Calculated properties

* α-cristobalite-like CO2 (P41212), -2.4% biaxial strain in the (001) plane: DFT (r2SCAN) mean electron effective mass 0.84 electron masses
* 2H-GeSi, under uniaxial strain of +2% in the [1-100] direction: DFT (LDA) energy relative to the unstrained cell 4.147 meV/atom, uniaxial stress, positive in tension 3.215 GPa
* GaAlN2 (Pm): DFT-PBE volume 11 Å³ per atom
* FeSi (P6/mmm): revPBE density of states within about 0.2 eV of the Fermi level 0.692 states/eV per atom, spin polarisation near the Fermi level -61.26 %, largest spin moment on one atom 1.261 μB
* TlGaTe2 (thallium gallium telluride), two-dimensional (2D) nanosheet: revPBE (remark: doubtful) electron affinity 3.9 eV
* alarsite (aluminum arsenate): DFT-PBEsol formation energy -2.0 eV per atom [expt.: formation enthalpy = -1431.1 kJ/mol (298.15 K)]
* In2GaN3 (P3m1), -4.5% biaxial strain in the (0001) plane: GFN1-xTB (tight binding) energy relative to the unstrained cell 32.18 meV/atom, mean in-plane stress, positive in tension -7.678 GPa
* rock-salt lanthanum arsenide (No. 225): DFT (r2SCAN) (remark: doubtful: the gap is so narrow that the bands may be crossed or inverted) calculated smallest direct gap 0.399 eV
* MnNiPd2 (No. 25): DFT-PBEsol density of states within about 0.2 eV of the Fermi level 1.221 states/eV per atom, mean Fermi velocity 2.265 10⁵ m/s, spin polarisation near the Fermi level 4.78 %, largest spin moment on one atom 3.509 μB
* PtCu3Al4 (P4/mmm), -1.5% biaxial strain in the (001) plane: EAM (force field) (remark: doubtful: it relaxed to a cell whose proportions differ from the given one's by over 8%) volume 15 Å³ per atom
* Mo2S6W, two-dimensional (2D) nanosheet, biaxially strained in plane by +3.6%: GFN1-xTB (tight binding) hole mass (harmonic mean over directions) 0.997 m_e, energy relative to the unstrained cell 27.20 meV/atom, mean in-plane stress, positive in tension 3.711 N/m
* 3C-SiC (F-43m), +3% biaxial strain in the (110) plane, other dimensions held: DFT-PBEsol (remark: without LO-TO splitting) highest zone-center phonon frequency 753 cm⁻¹ [expt.: unstrained SiC (3C (zinc blende), F-43m): highest zone-centre phonon = 797.5 cm⁻¹ (292 K, FTIR reflectance)]
* MnTe2Zn (No. 164): DFT-PBE calculated band gap 0.0 eV [expt.: MnTe2Zn (alloy, F-43m): optical gap = 2.0 eV (UV-vis-NIR absorption edge)]
* fluorite-type strontium fluoride, -2% equibiaxial strain in (110): DFT-PBEsol static dielectric constant 7 [expt.: unstrained SrF2 (Fm-3m): static permittivity = 6.6]
* Al2GaN6Sc3 (No. 8), +3.38% shear deformation between [100] and [001]: DFT (r2SCAN) calculated smallest direct gap 3.221 eV
* Cu2HfVO4 (P4/mmm), at 16 GPa: DFT-PBEsol lattice constant a 4.229 Å, lattice constant c 4.201 Å, density 9.296 g/cm³, mean distance to the nearest neighbour 2.100 Å, shortest distance from V to its first shell of neighbours 2.100 Å, longest distance from V to its first shell of neighbours 2.114 Å
* InGaP2 (Pmn21), +2% uniaxial strain along [100]: GFN1-xTB (tight binding) volume 24 Å³ per atom
* C4HfNbTa2 (No. 8), -0.75% equibiaxial strain in (001): DFT-PBEsol calculated band gap 0.0 eV
* MgS2Sr (No. 123): DFT (r2SCAN) formation energy -1.9 eV per atom
* AsPTa2 (No. 44), under uniaxial strain of +3% in the [010] direction: DFT-PBE energy relative to the unstrained cell 9.229 meV/atom, uniaxial stress, positive in tension 6.013 GPa
* Ni2GeSi (Pmc21): DFT-PBEsol lattice constant a 3.387 Å, lattice constant b 5.640 Å, lattice constant c 5.223 Å, density 7.258 g/cm³, mean distance to the nearest neighbour 2.292 Å, shortest distance from Si to its first shell of neighbours 2.268 Å
* Bi2Cd2O7 (No. 227): DFT-PBEsol formation energy -1.0 eV per atom
* GaIn2SeTe2 (No. 71), under uniaxial strain of -3% in the [010] direction: PET-MAD-S 1.6 (machine-learned potential) volume 27 Å³ per atom
* Ba2Hf2Se3Te3 (No. 187), at 1 GPa: DFT-PBE lattice constant a 7.488 Å, lattice constant c 6.465 Å, density 6.619 g/cm³, mean distance to the nearest neighbour 2.946 Å, shortest distance from Hf to its first shell of neighbours 2.674 Å, longest distance from Hf to its first shell of neighbours 3.371 Å
* Li2Se (lithium selenide) (No. 225): DFT (LDA) bulk modulus 39 GPa
* ZrMoCu6 (Pmm2): DFT-PBE volume 14 Å³ per atom
* NbSi4Ti2Zr (No. 25): PET-OMat-S (machine-learned potential) volume 16 Å³ per atom
* PtW (No. 51), in the WAg lattice: DFT-PBE density of states within about 0.2 eV of the Fermi level 0.651 states/eV per atom, mean Fermi velocity 4.124 10⁵ m/s
* InAs (indium arsenide) (No. 59), in the InSb lattice: DFT-PBE mean distance to the nearest neighbour 3.073 Å, mean distance from the As site to its 8 nearest neighbours 3.212 Å
* InN4Sc2Y (No. 139), under uniaxial strain of -2.4% in the [110] direction: DFT-PBE energy relative to the unstrained cell 7.091 meV/atom, uniaxial stress, positive in tension -7.407 GPa
* Cl2CsNa (No. 166), +1.5% equibiaxial strain in (0001): DFT (LDA) volume 29 Å³ per atom
* Pb5STe4 (No. 139), at 1 GPa: DFT-PBE volume 33 Å³ per atom